Simulation summary

Measurements on FeSb2 (Pnnm) find a volume of 20.32 Å³/atom (diffraction). MACE-MPA-0 (machine-learned potential) predicts that iron diantimonide (Pnnm) has a cell volume per atom of 20.2 Å³ per atom.

PBEsol predicts that tungsten replacing tantalum (site 1 of 2) in Ta2YLaO8 (P2) (1 in 4) has a total spin magnetic moment of the cell of 1 Bohr magnetons and a maximum local spin moment of 0.672 Bohr magnetons.

PBE predicts that a neutral vacancy on the aluminum sublattice (site 2 of 2) in defect chalcopyrite Al2CdTe4 (35-atom cell) has an average outward displacement of the defect's nearest neighbors of -0.278 Å and a largest displacement magnitude among host-lattice atoms of 0.760 Å.

LDA gives VMo3S7Se (Cm) a D(E) averaged from about 0.4 eV below to about 0.4 eV above E_F of 0.255 states/eV per atom.

PBEsol gives a (100) film of CaCO (about 9 Å thick, with Ge for the outermost C) a calculated band gap of 0.00 eV.

As measured, GaSe (P-6m2) has an ionisation energy of 5.4 eV (ultraviolet photoemission in ultrahigh vacuum). PBE+D3(BJ) predicts that a two-dimensional crystal of β-gallium selenide (P63/mmc) (2 layers) has an ionization potential of 5.46 eV.

PW91 predicts that Ni4Fe (Immm) has a D(E) averaged from about 0.2 eV below to about 0.2 eV above E_F of 1.123 states/eV per atom, a spin polarization near the Fermi level of -69.85 % and a maximum local spin moment of 2.567 Bohr magnetons.

r2SCAN predicts that the B2 AlIr (110) surface (8.5 Å film) (remark: doubtful: it includes the strain energy of another functional's geometry) has a surface energy per unit area of 2.12 J/m².

PBE predicts that the FeAuSe2 (11-20) surface (R3m) (8.2 Å film) (remark: doubtful: the cells may differ in a second way, such as a distortion that only some of them made, so their differences needn't come from the stated change) has a total magnetic moment per atom of 0.54 μB per atom.

rev-vdW-DF2 gives Al2Mo3Ta3C4 (P3m1) a D(E) averaged from about 0.4 eV below to about 0.4 eV above E_F of 0.424 states/eV per atom.

PW91 gives the (111) surface of Au3Cd (Pm-3m) (4.9 Å film) (remark: doubtful: it includes the strain energy of another functional's geometry) a surface energy per unit area of 0.59 J/m².

PBE predicts that platinum dibismuthide (I4/mmm) has a D(E) averaged from about 0.2 eV below to about 0.2 eV above E_F of 0.467 states/eV per atom, an average v_F of 7.129 10⁵ m/s, a Voigt–Reuss–Hill shear modulus of 14.34 GPa, a Young's modulus E in the Hill approximation of 39.34 GPa, a c11 of 77.93 GPa and a c12 of 57.15 GPa.